First-principles data

[PBE] La₂O₁₀Ti₃Zn [No. 119], (110) biaxial strain, ε = +1.6%: cell volume per atom = 12.9 A^3/atom
[PBEsol] SSeZn₂ [No. 166]: cell volume per atom = 17.1 A^3/atom
[vdW-DF-cx] Ba₂S₃ [No. 109], +1.5% [001] uniaxial strain: cell volume per atom = 28.2 A^3/atom
[r2SCAN] PdAu2In3 [R3m], at 4 GPa: cell volume per atom = 21.3 A^3/atom
[MACE-MPA-0 (machine-learned potential)] Fe₂Ni₉Pd [No. 65]: cell volume per atom = 11.5 A^3/atom
[optB86b-vdW] Pd [Im-3m]: cell volume per atom = 15.0 A^3/atom [measured: Pd (Fm-3m): volume = 14.75 Å³/atom (diffraction)]
[MACE-MPA-0 (machine-learned potential)] Ba₂O₆TiZr [No. 123]: cell volume per atom = 14.2 A^3/atom
[PBE] ClGa₂P [No. 31]: cell volume per atom = 21.1 A^3/atom
[PET-OMat-S (machine-learned potential)] Ca3Cu2FeO6 [P4/mmm], +0.5% biaxial strain in the (001) plane: cell volume per atom = 12.3 A^3/atom
[PBEsol] hafnium zirconate (HfZrO₄) [No. 7], (001) biaxial strain, ε = -0.8%: cell volume per atom = 10.9 A^3/atom
[PBE] PtPd2NiSi4 [Pm], -2.4% biaxial strain in the (001) plane: cell volume per atom = 14.1 A^3/atom
[PBEsol] Al₂N₅Sc₃ [No. 71]: cell volume per atom = 10.1 A^3/atom
[PBE+D3(BJ)] NbMoSe2S2 [P3m1], P3m1 order with 40% unlike pairs: cell volume per atom = 19.1 A^3/atom
[r2SCAN+D3(BJ)-ATM] Al₂InSb₃ [No. 1], +1.5% [001] uniaxial strain: cell volume per atom = 31.1 A^3/atom
[LDA] MoS₄V [No. 187], under 1 GPa (remark: doubtful): cell volume per atom = 16.0 A^3/atom
[LDA] CuGa₂Ru [No. 123], under 6 GPa: cell volume per atom = 12.6 A^3/atom
[SevenNet-0 (machine-learned potential)] H₂TiZr [No. 47]: cell volume per atom = 11.4 A^3/atom
[LDA] Co₆NbTa [No. 225]: cell volume per atom = 11.3 A^3/atom
[PET-OMat-S (machine-learned potential)] Si5P6O25 [R-3], +1.2% biaxial strain in the (0001) plane: cell volume per atom = 12.6 A^3/atom
[GFN1-xTB (tight binding)] B₃GaN₂P₂ [No. 8]: cell volume per atom = 10.7 A^3/atom
[rev-vdW-DF2] Ni₂S₂Tl [No. 139]: cell volume per atom = 18.0 A^3/atom [measured: volume = 18.36 Å³/atom (diffraction)]
[PW91] Ru₃Ta [No. 221]: cell volume per atom = 14.9 A^3/atom
[PBEsol] BaSrRu2O6 [Fm-3m], -0.5% biaxial strain in the (111) plane: cell volume per atom = 12.3 A^3/atom
[PBEsol] HfSnO4 [P-3m1]: cell volume per atom = 29.4 A^3/atom
[RPBE] NaCl-type sodium bromide: cell volume per atom = 29.6 A^3/atom [measured: volume = 26.64 Å³/atom (diffraction)]
[SevenNet-l3i5 (machine-learned potential)] InN₃ScY [No. 156]: cell volume per atom = 13.1 A^3/atom
[SevenNet-0 (machine-learned potential)] FeNiPt₂ [No. 123], +1% [001] uniaxial strain: cell volume per atom = 13.6 A^3/atom
[PBEsol] Al₅CuIrNi₃ [No. 99]: cell volume per atom = 12.3 A^3/atom
[MACE-MPA-0 (machine-learned potential)] Cd₄SSeTe₂ [No. 6], under 2 GPa: cell volume per atom = 30.9 A^3/atom
[rev-vdW-DF2] Ga₃In₅S₈ [No. 156]: cell volume per atom = 24.7 A^3/atom
[PBE] CrN₂Ti [No. 194]: cell volume per atom = 9.3 A^3/atom
[PBE] In [Pm-3m] (remark: doubtful): cell volume per atom = 28.9 A^3/atom [measured: In (I4/mmm): volume = 26.14 Å³/atom (diffraction)]